Calculated properties

Formula; Space group; Case; observed; Functional; Computed band-gap energy [eV]
rock-salt ZnO; Fm-3m; -; ZnO (P63mc): band gap = 3.2 eV (300 K); DFT-PBE; 0.77
TiAlNb5Ru7; Amm2; -; -; DFT (r2SCAN); 0.00
ZrMoC; P31m; -; -; DFT-PBEsol; 0.00
CdTeMoO6; -; atomically thin sheet, uniaxially strained in-plane by -3%, normal to a shortest lattice vector; -; DFT (LDA); 3.03
Hg4SSeTe2; P3m1; +1.6% uniaxial strain along [0001]; -; DFT-PBE; 0.00
SnZnGe2N4; Cm; -; -; hybrid DFT (HSE06); 0.79
MgZnO2; Pmn2_1; [010] axis strained uniaxially by +1%; MgZnO2 (alloy, P63mc): band gap = 4.5 eV (film); mBJ; 3.45
Ru7Pt; Im-3m; in the Ru7Co lattice; -; DFT (LDA); 0.00
Mn2SeTe; P2/m; -1.5% uniaxial strain along [001]; Mn2SeTe (alloy, P63mc): band gap = 2.7 eV (film, UV-visible optical transmission); PBEsol+U; 0.54
Pd4Sn2Si3; Amm2; in the Pd4Ge2Si3 lattice; -; DFT (r2SCAN); 0.00
AlGaHfMoO8; Cm; ε_biax = +2.4% in the (010) plane, all other strains zero; -; GLLB-SC; 3.31
D019 YAl3; -; -3.6% (0001) biaxial strain; -; DFT-PBEsol; 0.00
MgZn3O4; I-42m; ε_biax = +2.4% in the (001) plane, all other strains zero; Mg0.25Zn0.75O (alloy, wurtzite, P63mc): band gap = 3.8 eV (film, 300 K, optical absorption); PBE0@PBE; 3.64
KLaTi2O6; I-42m; -; -; DFT (r2SCAN); 2.42
BaCaF4; R-3m; -; -; HSE06@PBE; 8.63
NaAlH4; I41/a; -3% biaxial strain in the (001) plane; -; HSE06@PBE; 5.66